Computed values

We ran r2SCAN on Nb4Co3Ir5 [P2/m, #10] (remark: doubtful) and found that its cell volume per atom is 15 Å³/atom.
We ran HISS on Ca4Sn6AlZn [P1] and found that its theoretical bandgap is 0.0 eV.
Measurements on unstrained CaGe2O5 (P-1) find a volume of 11.35 Å³/atom (diffraction). We ran HSE06 on CaGe2O5 [P-1, #2] (+2% biaxial strain in the (100) plane) and found that its cell volume per atom is 12 Å³/atom.
We ran HSE06 on SrCaPd2Si2 [P4mm, #99] and found that its lowest optical phonon frequency at Γ (imaginary shown as negative) is 71.35 cm-1.
When CsKRb2Li4Te4 [I4mm] (+1.5% biaxial strain in the (001) plane, other dimensions held) is calculated with PBEsol (remark: without LO-TO splitting), the highest optical phonon frequency at Γ is 311 cm-1.
When IrPS [Pmn21, #31] is calculated with PBEsol, the electron effective mass m* is 0.45 m₀.
When Ta2NbSn3Se6 [P-62m, #189] is calculated with PBEsol (remark: doubtful), the ΔH_mix relative to TaSnSe2 (P-6m2) and NbSnSe2 (P-6m2) is -0.581 meV per atom.
When Sn2TiSe4Te2 [C2/m, #12] (at 4.5 GPa) is calculated with r2SCAN+D3(BJ), the theoretical bandgap is 0.0 eV.
We ran OFR2 on InAl4P5 [R3m] (at 4.5 GPa) and found that its theoretical bandgap is 1.0 eV.
When Ag3VSSe3 [R3m] is calculated with HSE06, the lowest optical phonon frequency at Γ (imaginary shown as negative) is 34.82 cm-1.
We ran vdW-DF3-opt1 on Ir4SeS3F4 [R3m, #160] and found that its heat of formation is -0.9 eV per atom.
When Cu3In [Pm-3m] is calculated with PBEsol, the K_0 is 132 GPa.
We ran PBEsol on TiRuAl2 [F-43m] (+2.4% biaxial strain in the (001) plane) (remark: without LO-TO splitting) and found that its highest optical phonon frequency at Γ is 372 cm-1.
When ZrCo2Sb2 [I4/mmm, #139] is calculated with BLYP, the heat of formation is 0.0 eV per atom.
We ran HSE06 on ZrTi2AgN [P4/mmm, #123] (+2% uniaxial strain along [110]) and found that its lowest optical phonon frequency at Γ (imaginary shown as negative) is 117.8 cm-1.
When Ba2Pd [I4/mmm, #139] is calculated with r2SCAN, the mass per unit volume is 5.238 g/cm^3, the nearest-neighbor distance averaged over all atoms is 3.346 Å, the length of lattice vector a is 3.951 Å, the lattice parameter c is 15.48 Å and the average distance from the Ba site to its 9 nearest neighbors is 3.652 Å.
We ran PET-OMAD-S (machine-learned potential) on NaTlCdS2 [C2/m] and found that its Hill-averaged shear modulus G_H is 13.00 GPa, its polycrystalline Young's modulus (Hill) is 33.89 GPa, its ν_H is 0.304, its longitudinal wave velocity of the polycrystalline aggregate is 2.933 km s⁻¹, its speed of sound (shear waves, polycrystal) is 1.557 km s⁻¹ and its Debye temperature from elastic wave velocities is 177.1 K.
When CsNaIn2Si2 [P4mm, #99] is calculated with GAM, the cell volume per atom is 31 Å³/atom.
When Cd2SnGeAs4 [I-42m, #121] is calculated with PET-MAD-S 1.6 (machine-learned potential), the heat of formation is -0.1 eV per atom.
When MgIr2 [Fd-3m, #227] is calculated with PBEsol, the heat of formation is -0.1 eV per atom.
We ran EAM (force field) on WTa [Fd-3m] and found that its cell volume per atom is 17 Å³/atom.
We ran r2SCAN on Mg3La [Pm-3m, #221] and found that its mass per unit volume is 3.114 g/cm^3, its nearest-neighbor distance averaged over all atoms is 3.418 Å, its length of lattice vector a is 4.834 Å and its average distance from the La site to its 12 nearest neighbors is 3.418 Å.
We ran LDA+U+SOC on SrGdZn2Ga2 [P-3m1, #164] and found that its theoretical bandgap is 0.0 eV.
We ran SG4 on Cd2Si2PSbAs2 [C2] and found that its Hill-averaged shear modulus G_H is 29.57 GPa, its polycrystalline Young's modulus (Hill) is 77.33 GPa, its highest phonon frequency at q = 0 for the cell used in the calculation is 456.5 cm-1, its ΔH_mix relative to Cd2Si2PAs3 (C2) and Cd2Si2PSb3 (C2) is 6.211 meV per atom, its ν_H is 0.308 and its longitudinal wave velocity of the polycrystalline aggregate is 4.611 km s⁻¹.
When CrMn2Ni [P4/mmm, #123] (+0.75% uniaxial strain along [100]) is calculated with r2SCAN (remark: doubtful), the lowest optical phonon frequency at Γ (imaginary shown as negative) is 175.7 cm-1.
When MoRh [P4/mmm, #123] is calculated with optB88-vdW, the cell volume per atom is 15 Å³/atom.
When Zn4S2SeTe [Pm] (+0.8% uniaxial strain along [100]) is calculated with LDA, the E_strained − E_unstrained is 0.509 meV per atom and the σ_uniaxial (tensile > 0) is 0.950 GPa.
We ran PBEsol on Mg2ZrTi [P4mm, #99] and found that its heat of formation is 0.0 eV per atom.
When Mg2ZrN2 [P-3m1, #164] is calculated with HISS, the density of states within about 0.2 eV of the Fermi energy is 0.179 states/eV per atom.
We ran LAK on Nb2TiSiC4 [P3m1, #156] and found that its density of states within about 0.2 eV of the Fermi energy is 0.443 states/eV per atom.
When W2Co6AlCu3 [I4mm] is calculated with r2SCAN (remark: doubtful), the density of states within about 0.4 eV of the Fermi energy is 0.689 states/eV per atom, the spin polarization near the Fermi level is -13.42 % and the largest single-site spin moment (m_max) is 1.749 μB.
We ran PBEsol on ScTaO4 [I41md] (on the lattice of GaTaO4) and found that its theoretical bandgap is 3.4 eV.